Calculated properties

Au2 Bi1 In1 O4 (P-3m1, No. 164) / MACE-MPA-0 (machine-learned potential) / shear modulus (Hill average): 25.49 GPa / Young's modulus (Hill average): 70.01 GPa / elastic constant C11: 113.9 GPa / elastic constant C12: 66.73 GPa / elastic constant C13: 74.50 GPa / elastic constant C33: 199.1 GPa
cubic perovskite BaNbO3 (Pm-3m) / DFT-PBEsol / density: 6.838 g/cm³ / mean distance to the nearest neighbour: 2.205 Å / lattice constant a: 4.073 Å / mean distance from the Nb site to its 6 nearest neighbours: 2.036 Å [measured: a = 4.039 Å (diffraction)]
As2 B4 P1 Sb1 (Pmm2, No. 25) / GFN1-xTB (tight binding) / shear modulus (Hill average): 116.9 GPa / Young's modulus (Hill average): 278.2 GPa / Poisson's ratio (Hill average): 0.190 / Vickers hardness (empirical estimate): 17.65 GPa / longitudinal speed of sound in a polycrystal: 7.582 km/s / transverse speed of sound in a polycrystal: 4.689 km/s
wurtzite AlSb (P6₃mc, No. 186) / DFT-HSE06 / calculated band gap: 1.57 eV [measured: AlSb (cubic, F-43m): band gap 1.62 eV (298 K)]